Calculated properties

Formula	Space group	System	Method	Remark	Result	expt.
silver nickel tin sulfide Ag2NiSnS4	I-4, no. 82	-	PET-OMat-S (machine-learned potential)	-	V/N 22 A^3/atom	-
molybdenum copper selenide MoCu3Se4	P-43m, no. 215	-	DFT (LDA)	-	calculated E_gap 0.0 eV	-
BaSr2Hg4 intermetallic	Immm, no. 71	-	TM	-	electronic DOS in a window of about ±0.2 eV centered on the Fermi energy 0.815 states/eV per atom	-
Mn3FePt2Ni6 intermetallic	Pmm2, no. 25	-	MACE-MPA-0 (machine-learned potential)	-	formation energy -0.2 eV per atom	-
C10H14N4O3	P-1, no. 2	-	HSE06+D3(BJ)	-	V/N 9 A^3/atom	volume = 9.83 Å³/atom (298 K, diffraction)
nickel rhodium sulfide NiRh2S4	Fd-3m, no. 227	-	DFT (r2SCAN)	-	V/N 16 A^3/atom	-
Au5Zn4Pb intermetallic	P4/mmm, no. 123	-	DFT (r2SCAN)	-	electronic DOS in a window of about ±0.2 eV centered on the Fermi energy 0.264 states/eV per atom	-
Mg2Hg2S3Te	Cm, no. 8	-	DFT (PBEsol)	-	V/N 26 A^3/atom	-
Rh7Sn intermetallic	Fm-3m, no. 225	-	OFR2	-	calculated E_gap 0.0 eV	-
CoNi4 intermetallic	I4/mmm, no. 139	-	DFT (PBEsol)	-	electronic DOS in a window of about ±0.2 eV centered on the Fermi energy 1.327 states/eV per atom; spin polarization near the Fermi level -75.73 %; maximum local spin moment 1.664 μB; orbital moment of the most magnetic element 0.077 μB	-
PtIrNi intermetallic	P3m1, no. 156	at the lattice parameters of PtCoNi	hybrid DFT (HSE06)	-	calculated E_gap 0.0 eV	-
iron nickel arsenide FeNiAs	P-62m, no. 189	parallel spins	PBEsol+SOC	-	total magnetic moment per atom 0.4 μB per atom	-
Ga3AlSe3S	P3m1	-	HSE06+D3	-	V/N 24 A^3/atom	-
Ca2Li2STeF2	P4mm	-	DFT (LDA)	-	formation energy -2.5 eV per atom	-
Co4AlB	I422	spins 120° spiral	DFT (PBEsol)	-	total magnetic moment per atom 0.0 μB per atom	-
NiAg6 intermetallic	I4/mmm, no. 139	-	DFT (r2SCAN)	-	V/N 16 A^3/atom	-
strontium hexafluorotitanate (SrTiF6)	Fm-3m, no. 225	-	DFT (PBEsol)	doubtful	directionally averaged hole effective mass (harmonic mean) 6.445 m_e	-
NaFr3BrCl3	Amm2, no. 38	-	DD-r2SCANH	-	calculated E_g^dir 6.805 eV; median energy of optical excitations 13.36 eV	-
VFeNi4 intermetallic	Cmmm, no. 65	at the lattice parameters of VFePd4	DFT (PBEsol)	doubtful	calculated E_gap 0.0 eV	-
yttrium germanide Y5Ge3	P63/mcm, no. 193	-	LAK	doubtful: it includes the strain energy of another functional's geometry	formation energy -0.8 eV per atom	formation enthalpy = -719 kJ/mol, or -0.931 eV per atom (give or take 0.052, at 298 K)
Y3Ga7	Cmmm	-	BEEF-vdW	-	electronic DOS in a window of about ±0.2 eV centered on the Fermi energy 0.448 states/eV per atom	-
CoPt2Ni5 intermetallic	I4/mmm, no. 139	-	OFR2	-	total magnetic moment per atom 0.7 μB per atom	-
Ni2InSn3 intermetallic	Pn-3m, no. 224	-	AM05	doubtful: it includes the strain energy of another functional's geometry	formation energy -0.2 eV per atom	-
Fe5In	P4/mmm	-	BLYP	-	total magnetic moment per atom 1.9 μB per atom	-
Ta5W4Mo intermetallic	P4/mmm, no. 123	-3% strain applied along the [110] axis	DFT (r2SCAN)	-	calculated E_gap 0.0 eV	-
zirconium pentatelluride (ZrTe5)	Cmcm, no. 63	-1% (001) biaxial strain	SCAN+rVV10	-	strain energy E_s 1.160 meV/atom; direction-averaged in-plane stress σ_ip (positive for tension) -0.558 GPa	-
InSb4Se7	P-3m1, no. 164	at the lattice parameters of InSb4Te7	MS2	-	calculated E_gap 0.0 eV	-
Cr3Fe intermetallic	Cmcm, no. 63	-0.8% (001) biaxial strain	PET-OMat-S (machine-learned potential)	-	V/N 11 A^3/atom	-
C5H12N2S	P21/c, no. 14	at 2 gigapascals	r2SCAN+D3(BJ)	-	V/N 8 A^3/atom	C5H12N2S (P21/c) at ambient pressure: volume = 9.82 Å³/atom (293 K, diffraction)
Te2PtS6	C2/m, no. 12	-0.75% strain applied along the [010] axis	HSE06+D3	-	calculated E_g^dir 1.557 eV; strain energy E_s 0.532 meV/atom; σ (uniaxial, tension positive) -0.887 GPa	-
Mo3Co2Cu3 intermetallic	R32, no. 155	at the lattice parameters of Mo3Rh2Cu3	DFT (PBEsol)	-	total magnetic moment per atom 0.1 μB per atom	-
Li3N	P6/mmm	-2.4% biaxial strain in the (0001) plane	DFT (PBEsol)	without LO-TO splitting	highest phonon wavenumber at q = 0 (without LO–TO splitting) 678 1/cm	-